Q: What does AM05 give for trigonal NbMoN2 [No. 164] (+2% biaxial strain in the (0001) plane)?
A: The volume is 10.5 Å³ per atom.

Q: What does MACE-MPA-0 (machine-learned potential) give for hexagonal Ru2Si [No. 189]?
A: The volume is 13.5 Å³ per atom.

Q: What does SevenNet-0 (machine-learned potential) give for AlCu [Pm-3m]?
A: The volume is 13.3 Å³ per atom.
In the lab, AlCu (C2/m) shows a volume of 14.03 Å³/atom (diffraction).

Task: estimate the PBE result for wurtzite ZnO [P63mc].
Answer: volume 12.4 Å³ per atom
In the lab, it shows a volume of 11.90 Å³/atom (293 K, diffraction).

Q: What does MACE-MPA-0 (machine-learned potential) give for CsVMo2O8 [P-3m1]?
A: The volume is 20.5 Å³ per atom.
In the lab, CsVMo2O8 (P-3m1) shows a volume of 18.45 Å³/atom (diffraction).

Q: What does SevenNet-l3i5 (machine-learned potential) give for cubic Zn4S3O [No. 215]?
A: The volume is 18.0 Å³ per atom.

Task: estimate the PBE+D3(BJ) result for cubic Rb3Bi [Fm-3m].
Answer: volume 44.2 Å³ per atom

Q: What does r2SCAN give for hexagonal SnO2 [No. 180]?
A: The volume is 22.9 Å³ per atom.
Measurements on SnO2 (P42/mnm) find a volume of 11.92 Å³/atom (diffraction).

Q: What does optB86b-vdW give for SrZn2Si2 [P-3m1]?
A: The volume is 21.7 Å³ per atom.

Q: What does PET-OMat-S+D3(BJ) (machine-learned potential) give for monoclinic LaLuO3 [No. 11]?
A: The volume is 14.2 Å³ per atom.

Task: estimate the PBEsol result for monoclinic ordered PtNiGe0.5Si1.5 [No. 6].
Answer: volume 13.7 Å³ per atom

Q: What does PBE+D3(BJ) give for hexagonal WAsI [No. 187] (at 2 GPa)?
A: The volume is 20.2 Å³ per atom.

Q: What does PBE give for rhombohedral Al4As3 [No. 166]?
A: The volume is 19.2 Å³ per atom.

Q: What does r2SCAN give for orthorhombic PbZrO3 [No. 38]?
A: The volume is 14.7 Å³ per atom.
Experiment gives it a volume of 14.36 Å³/atom (diffraction).

Task: estimate the PBEsol result for orthorhombic CoAg3 [No. 25] (-3% uniaxial strain along [100]).
Answer: volume 15.1 Å³ per atom

Task: estimate the MACE-MPA-0 (machine-learned potential) result for tetragonal YNbO4 [No. 113].
Answer: volume 13.6 Å³ per atom
When YNbO4 (C2/c) is measured, the volume is 12.22 Å³/atom (diffraction).